Simulation summary

With PET-MAD-S 1.6+D3(BJ) (machine-learned potential), we obtain for cadmium telluride (P6$_{2}$22, hexagonal) a compression modulus of 45 GPa. Experimentally, CdTe (zincblende, F-43m) has a bulk modulus of 42 GPa (powder, high-pressure XRD).
Calculations on Co$_{12}$TaTi$_{3}$ (R$\bar{3}$m, rhombohedral) (+2.4% biaxial strain in (0001), no Poisson relaxation) with DFT (PBE) yield an electronic DOS in a window of about ±0.4 eV centered on the Fermi energy of 1.266 states/eV per atom.
With r2SCAN meta-GGA, we obtain for TaTiRu2Co2 (Imm2) (-3% biaxial strain in the (010) plane) an electronic DOS in a window of about ±0.2 eV centered on the Fermi energy of 1.141 states/eV per atom, a strain energy of 32.80 meV atom⁻¹ and an average in-plane stress (tensile positive) of -13.05 GPa.
Calculations on titanium monosilicide (Cmmm, orthorhombic) (+4.5% biaxial strain in (001), no Poisson relaxation) with PW91 yield an electronic DOS in a window of about ±0.2 eV centered on the Fermi energy of 0.662 states/eV per atom.
With DFT (PBEsol), we obtain for AuCNS (P6$_{3}$mc, hexagonal) (remark: doubtful) a direction-averaged optical dielectric constant of 5.366 and a long-wavelength refractive index n$_{∞}$ averaged over polarisation directions of 2.316.
With GFN1-xTB (tight binding), we obtain for SnSi$_{5}$ (P3m1, trigonal) a compression modulus of 76 GPa.
With r2SCAN+rVV10, we obtain for hexagonal cesium magnesium chloride (P6$_{3}$/mmc, hexagonal) (+1.5% axial strain in the [0001] direction) an average electron effective mass of 0.37 m_e.
Calculations on NbMoN (P3m1, trigonal) with PET-OMat-S (machine-learned potential) yield a shear modulus (VRH average) of 79.49 GPa, a Young's modulus (Voigt–Reuss–Hill average) of 213.2 GPa, an elastic stiffness c11 of 350.3 GPa, an elastic stiffness c12 of 124.7 GPa, an elastic stiffness c13 of 171.3 GPa and an elastic stiffness c33 of 394.4 GPa.
Calculations on Ni$_{2}$SeO$_{6}$ (P4$_{2}$/mnm, tetragonal) with r2SCAN meta-GGA yield a largest on-site spin moment of 1.140 μ_B.
Calculations on LaYAl2O6 (P4/mmm) with DFT (PBE) yield a unit-cell parameter a of 5.333 Å, a c of 3.761 Å, a crystal density of 5.864 g cm⁻³ and a mean nearest-neighbour (NN) spacing of 2.037 Å.
With PBE+U, we obtain for Ni$_{2}$Na$_{3}$F$_{7}$ (I4/mmm, tetragonal) a heat of formation of -2.63 eV per atom.
With PBE+D3(BJ), we obtain for ordered AlTe$_{0.25}$Se$_{0.375}$S$_{0.375}$ (P3m1, trigonal) a heat of formation of -0.62 eV per atom.
With DFT (PBEsol), we obtain for a 2D form of FeVBr$_{6}$ (-0.8% equibiaxial in-plane strain) (remark: not the ground state) a largest on-site spin moment of 1.743 μ_B and an avg. in-plane σ$_{2D}$ (tension > 0) of 0.215 N/m.
With DFT (PBE), we obtain for Nb4CO3 (Pmmm) (remark: doubtful: the k-mesh, or the interpolation on it, may be too coarse) an electronic DOS in a window of about ±0.2 eV centered on the Fermi energy of 0.599 states/eV per atom.
Calculations on CSi3 (P-4m2) with r2SCAN meta-GGA (remark: doubtful) yield an electronic DOS in a window of about ±0.2 eV centered on the Fermi energy of 0.077 states/eV per atom.
With AM05, we obtain for ordered Ge$_{0.75}$Si$_{0.25}$ (R3m, rhombohedral) (biaxial ε$_{∥}$ = +1.2%, (11$\bar{2}$0) plane) (remark: doubtful: the gap is so narrow that the bands may be crossed or inverted) a theoretical bandgap of 0.14 eV.